DFT results

- Ba2CaLi4P4Sr (C2/m), under uniaxial strain of +0.75% in the [100] direction: HSE06 calculated smallest direct gap 1.684 eV, energy relative to the unstrained cell 0.218 meV/atom, uniaxial stress, positive in tension 0.463 GPa
- Mg4AgAl3 (P4/mmm): LDA (VWN) calculated band gap 0.00 eV
- Mg3Pd2Y (P6/mmm): HSE03 (remark: without LO-TO splitting) highest zone-center phonon 416 cm-1
- B3Cr5 (I4/mcm): HSE06 volume 8.8 Å³/atom [experiment: volume = 9.91 Å³/atom (diffraction)]